Compound, Space group, Case, Theory, Remark, Result, measured
Fe3CoPtNi, P3m1, "-2.25% biaxial strain in the (0001) plane, other dimensions held", r2SCAN, -, DOS near E_F (about ±0.2 eV) 0.564 states/eV per atom; spin polarization near E_F -60.81 %; largest atomic spin magnetic moment 2.791 μ_B, -
antimony trioxide (Sb2O3), P-3m1, -, PBE+D3(BJ), -, atomic volume 14.5 Å³ per atom, Sb2O3 (Fd-3m): volume 17.10 Å³/atom (diffraction)
TlNaF2, R-3m, on the lattice of KNaF2, r²SCAN+D3(BJ), -, calculated bandgap energy 2.72 eV, -
Ag3In, Cmmm, -, r2SCAN, -, DOS near E_F (about ±0.2 eV) 0.283 states/eV per atom, -
CsCuO, I4/mmm, -, PBEsol, doubtful, direction-averaged hole mass m_h (harmonic mean) 3.233 m_0, -
RhIr3O8, Cmmm, -, vdW-DF, -, ΔE_f -0.98 eV atom⁻¹, -
TaNbC2, P-6, "+3% biaxial strain in the (0001) plane, other dimensions held", LDA, -, average nearest-neighbor distance ⟨d_NN⟩ 2.170 Å; shortest bond length from Nb to its first coordination sphere 2.210 Å; longest Nb–X distance (X = first-shell neighbor) 2.241 Å, -
LaLuAl2O6, R32, +1% biaxial strain in the (0001) plane, PBE, -, a 5.391 Å; unit-cell parameter c 12.89 Å; D_calc 7.119 g/cc; average nearest-neighbor distance ⟨d_NN⟩ 2.003 Å; shortest bond length from Al to its first coordination sphere 1.911 Å; longest Al–X distance (X = first-shell neighbor) 1.951 Å, -
Ti4VCN4, Immm, -0.5% biaxial strain in the (001) plane, GFN1-xTB (tight binding), -, strain energy E_s 0.502 meV per atom; half-trace of the in-plane stress tensor (compression negative) -2.226 GPa, -
KLaSn2O6, P4/mmm, at 5 GPa, MACE-MPA-0 (machine-learned potential), -, atomic volume 13.4 Å³ per atom, -
BiIn2GaO6, R3, -, PBE, -, frequency of the lowest Γ-point optical mode (negative values denote imaginary frequencies) 99.88 1/cm, -
VTi2Si6, Fmmm, on the lattice of VW2Si6, PBE, -, average nearest-neighbor distance ⟨d_NN⟩ 2.581 Å; average distance from the Ti site to its 10 nearest neighbors 2.630 Å, -
GaAl2PAs2, I-4m2, -, PET-OMAD-S (machine-learned potential), -, elastic stiffness coefficient c44 50.15 GPa; ν (Hill average) 0.272; Vickers hardness (empirical model) 5.767 GPa; longitudinal sound velocity v_l (polycrystalline) 5.641 km/s; polycrystalline transverse sound velocity 3.156 km/s; Debye temperature from elastic wave velocities 373.4 K, -
TiWCN, P3, at 10 GPa, PBE, -, a 5.086 Å; unit-cell parameter c 5.653 Å; D_calc 10.14 g/cc; average nearest-neighbor distance ⟨d_NN⟩ 2.026 Å; shortest bond length from Ti to its first coordination sphere 2.110 Å; longest Ti–X distance (X = first-shell neighbor) 2.136 Å, -
antimony selenide (Sb2Se3), -, atomically thin sheet, PBE, -, calculated minimum vertical band gap 0.869 eV, -
AuCuFe2As2, P-4m2, -, PBE, -, ΔE_f 0.18 eV atom⁻¹, -
HfZrTiSiO8, I-4m2, +1% biaxial strain in the (110) plane, r2SCAN, -, calculated minimum vertical band gap 4.080 eV, -
InGa2N3, P3m1, +2.4% uniaxial strain along [1-100], PBEsol, -, a 3.343 Å; unit-cell parameter c 8.098 Å; D_calc 6.383 g/cc; average nearest-neighbor distance ⟨d_NN⟩ 1.970 Å; shortest bond length from N to its first coordination sphere 1.919 Å; longest N–X distance (X = first-shell neighbor) 2.167 Å, -
Fe2Pd4GeSi, P4/mmm, -, PBE, not the ground state, calculated bandgap energy 0.00 eV, -
FeNbSe4, Cm, -, PBE+D3(BJ), -, density of states at the Fermi level 0.321 states/eV per atom, -
PtCoB2, I-4m2, +1% biaxial strain in the (001) plane, PBE, -, ε_⊥ (normal to the (001) plane) -1.145 %, -
MgCd2CoO4, Cm, -, r2SCAN, -, DOS near E_F (about ±0.4 eV) 0.269 states/eV per atom; largest atomic spin magnetic moment 2.397 μ_B, -
TiNbCSi, R3m, -, PBEsol, -, DOS near E_F (about ±0.2 eV) 0.588 states/eV per atom; avg. Fermi velocity v_F 4.270 10⁵ m/s, -
Zr6AlSb, C2/m, -2% biaxial strain in the (001) plane, SevenNet-l3i5 (machine-learned potential), -, atomic volume 21.7 Å³ per atom, -
WHfO4, Cmmm, -, MACE-MPA-0 (machine-learned potential), doubtful: it relaxed to a cell whose proportions differ from the given one's by over 8%, atomic volume 12.7 Å³ per atom, -
Ga2NP, P-6m2, -, r²SCAN+D3(BJ), doubtful, unit-cell parameter c 6.189 Å, -
1T'-tantalum ditelluride, C2/m, -, PBE+D3(BJ), -, atomic volume 25.2 Å³ per atom, volume 26.32 Å³/atom (diffraction)
B2NP, R3m, +1.5% biaxial strain in the (0001) plane, RPBE, -, calculated minimum vertical band gap 1.326 eV, -
manganese dioxide (MnO2), P42nm, -0.5% uniaxial strain along [110], r2SCAN, -, electron effective mass 1.23 m_0, -
Pb2SeTe, Pm, +1.5% biaxial strain in the (010) plane, r2SCAN, -, a 7.905 Å; lattice parameter b 4.452 Å; unit-cell parameter c 11.24 Å; D_calc 7.819 g/cc; average nearest-neighbor distance ⟨d_NN⟩ 3.065 Å; shortest bond length from Se to its first coordination sphere 2.966 Å, -
3R-tantalum disulfide, R3m, -, LDA, -, DOS near E_F (about ±0.2 eV) 0.732 states/eV per atom; avg. Fermi velocity v_F 2.901 10⁵ m/s; isotropic shear modulus μ (Hill approximation) 39.10 GPa; Hill-averaged Young's modulus 98.06 GPa; elastic stiffness coefficient c11 218.0 GPa; elastic stiffness coefficient c12 72.21 GPa, -
CuIn3As2Se2, P-4m2, -3% uniaxial strain along [110], PBEsol, -, strain energy E_s 2.839 meV per atom, -